Cl2KNa (#166), on the lattice of NaAgCl2
functional: DFT (PBE)
mean distance to the nearest neighbour: 2.776 Å
mean distance from the K site to its 6 nearest neighbours: 2.943 Å

body-centered cubic niobium metal
functional: LAK
volume: 19 Å³ per atom
expt.: volume = 18.07 Å³/atom (diffraction)

HfN3Zr2 (#12), -2% uniaxial strain along [001]
functional: DFT (r2SCAN)
longest distance from Zr to its first shell of neighbours: 2.332 Å
mean transverse strain: 0.553 %

PbRu3O8 (C2/m), -3% uniaxial strain along [001], other dimensions held
functional: DFT (PBE)
theoretical band gap: 0.0 eV

NTeZr2 (#123)
functional: DFT (PBE)
density of states within about 0.2 eV of the Fermi level: 0.759 states/eV per atom
mean Fermi velocity: 5.850 10⁵ m/s

AlGa3In2Sb6 (#156), -0.5% biaxial strain in the (0001) plane
functional: PET-MAD-S 1.6 (machine-learned potential)
energy relative to the unstrained cell: 0.479 meV/atom
mean in-plane stress, positive in tension: -0.511 GPa

TiMo2 (I4/mmm)
functional: DFT (PBE)
density: 8.373 g/cm³
mean distance to the nearest neighbour: 2.707 Å
lattice constant a: 3.146 Å
lattice constant c: 9.606 Å
mean distance from the Ti site to its 8 nearest neighbours: 2.777 Å

4H-silicon carbide (#186), started as P63mc (form 1)
functional: MACE-MPA-0 (machine-learned potential)
energy relative to the R3m structure: 1.40 meV/atom

Co2CuPd (#99)
functional: LDA (VWN)
density of states within about 0.2 eV of the Fermi level: 0.931 states/eV per atom
mean Fermi velocity: 3.168 10⁵ m/s
spin polarisation near the Fermi level: -60.33 %
largest spin moment on one atom: 1.755 μB

1T-WS2 (P-3m1)
functional: rev-vdW-DF2
density of states within about 0.2 eV of the Fermi level: 0.374 states/eV per atom
mean Fermi velocity: 4.432 10⁵ m/s
energy relative to the R-3m structure: 5.88 meV/atom

CoGePtSi (#31)
functional: DFT-LDA
formation energy: -0.5 eV per atom

HfGeO4 (P2/c)
functional: DFT (PBEsol)
volume: 12 Å³ per atom
expt.: HfGeO4 (I41/a): volume = 10.34 Å³/atom (diffraction)

InAl5PAs5 (Cm)
functional: DFT (r2SCAN)
lattice constant a: 17.59 Å
lattice constant b: 4.035 Å
lattice constant c: 8.081 Å
density: 3.898 g/cm³
mean distance to the nearest neighbour: 2.450 Å
β of the conventional cell: 103.3 °

ZrSi4CGe4 (R3m)
functional: MS2
theoretical band gap: 0.0 eV

AsFe2Sb (#38)
functional: DFT (PBEsol)
volume: 15 Å³ per atom

ZnSnSeTe (P-6m2)
functional: r2SCAN+D3(BJ)
lattice constant a: 4.196 Å
lattice constant c: 18.05 Å
density: 4.715 g/cm³
mean distance to the nearest neighbour: 2.646 Å